Simulation summary

Within HSE06@PBE, ordered Ba0.5Ca0.5F2 (R-3m) is found to have a theoretical smallest direct gap of 8.816 eV.
Within HSE06@PBE, SrSe (Fm-3m) (on the lattice of SrTe) is found to have a theoretical smallest direct gap of 3.098 eV. In the lab, unstrained SrSe (NaCl type, Fm-3m) shows a smallest direct gap of 4.47 eV (single crystal, 2 K, direct gap at X point).
Within HSE06, matlockite PbFCl ((001) in-plane biaxial strain of -1.5%) is found to have a theoretical smallest direct gap of 4.649 eV. As measured, unstrained PbFCl (P4/nmm) has a band gap of 5.2 eV (single crystal, reflection spectroscopy).
Within HSE06, Si2P2O (Cmc2_1) ((001) in-plane biaxial strain of -2%) is found to have a theoretical smallest direct gap of 2.308 eV.
PbSi4C5 (R3m) (-3.6% biaxial strain in the (0001) plane) was studied in HSE06 (remark: doubtful: the step to a band edge, which was taken from another method's bands, may not hold here), where its theoretical smallest direct gap equals 1.035 eV.
O2-LiCoO2 was studied in PBEsol (remark: doubtful), where its theoretical smallest direct gap equals 1.015 eV.
barium lithium selenide (BaLi2Se2) (I4/mmm) was studied in GW (G₀W₀@PBE), where its theoretical smallest direct gap equals 2.986 eV.
CaMg2Bi2 (P-3m1) (+3% uniaxial strain along [0001]) was studied in LDA, where its theoretical smallest direct gap equals 0.641 eV.